Simulation summary

crystal & symmetry & case & functional & remark & cell volume per atom [A^3/atom] & experiment \\
\hline
TaNbRu2Cu4 & Pmm2 & - & DFT-PBEsol & - & 13.4 & - \\
Hg3Sn3S2Te4 & P4mm & - & DFT-PBEsol & - & 27.0 & - \\
Pt$_3$Cu$_3$Al$_2$ & Pmmm & - & PET-OMat-S (machine-learned potential) & - & 13.8 & - \\
Cs$_2$Rb$_2$KCuSb$_2$ & R-3m & -1% isotropic strain within the (10-10) plane & MACE-MPA-0 (machine-learned potential) & - & 41.2 & - \\
In2GaAs3 & I4/mmm & - & r2SCAN+rVV10 & - & 21.4 & - \\
Pb$_2$TiO$_4$ & I4/mmm & - & DFT-r2SCAN & - & 14.1 & - \\
RbKH$_2$I$_4$ & I422 & I422 ordered phase, 100% dissimilar pairs & MACE-MPA-0 (machine-learned potential) & - & 38.0 & - \\
Zr$_2$CoSi$_2$ & C2/m & -1.5% [001] uniaxial strain & DFT-r2SCAN & - & 15.8 & - \\
ZrTaW$_2$C$_4$ & C2/m & at a pressure of 3 GPa & MACE-MPA-0 (machine-learned potential) & - & 11.1 & - \\
CdCuO$_2$ & I-42d & - & DFT-PBEsol & - & 13.6 & - \\
Sr$_2$ScAuS$_6$ & Fm-3m & - & DFT-r2SCAN & - & 23.2 & - \\
CoNi$_5$Ir & I4mm & - & DFT-r2SCAN & - & 11.3 & - \\
ZrO$_2$ & P3$_1$21 & - & rigid-ion Morse (force field) & - & 27.8 & ZrO2 (P21/c): volume = 11.74 Å³/atom (diffraction) \\
TaVCo$_3$Cu & R3m & - & DFT-r2SCAN & doubtful: the cells may be in different spin or electronic states, so their differences needn't come from the stated change & 12.0 & - \\
RbNa$_2$Li$_3$P$_2$ & R-3m & - & DFT-r2SCAN & - & 23.3 & - \\
ordered SnAs$_{0.75}$P$_{0.25}$ & Pm-3m & - & rev-vdW-DF2 & - & 23.6 & - \\
CaTiPb2O6 & F-43m & - & DFT-HSE06 & - & 13.2 & - \\
Zr$_2$N$_2$Te & Immm & +1% isotropic strain within the (001) plane & DFT-PBEsol & - & 19.5 & - \\
CoCuSn$_2$ & P-3m1 & - & DFT-r2SCAN & - & 17.6 & - \\
MoZn & I4/mmm & -2% biaxial strain in the (100) plane & DFT-r2SCAN & - & 14.5 & - \\
Co$_2$Ni & C2/m & - & SevenNet-0 (machine-learned potential) & - & 10.8 & - \\
C$_4$H$_4$N$_2$O$_3$ & P-1 & at a pressure of 1.5 GPa & CHGNet 0.3.0+D3(BJ) (machine-learned potential) & - & 8.0 & C4H4N2O3 (P-1) at ambient pressure: volume = 9.08 Å³/atom (150 K, diffraction) \\
Pt$_5$Pd & P4/mmm & - & EAM (force field) & - & 15.0 & - \\
MgCdGe$_2$P$_3$As & P1 & - & MACE-MPA-0 (machine-learned potential) & - & 23.4 & - \\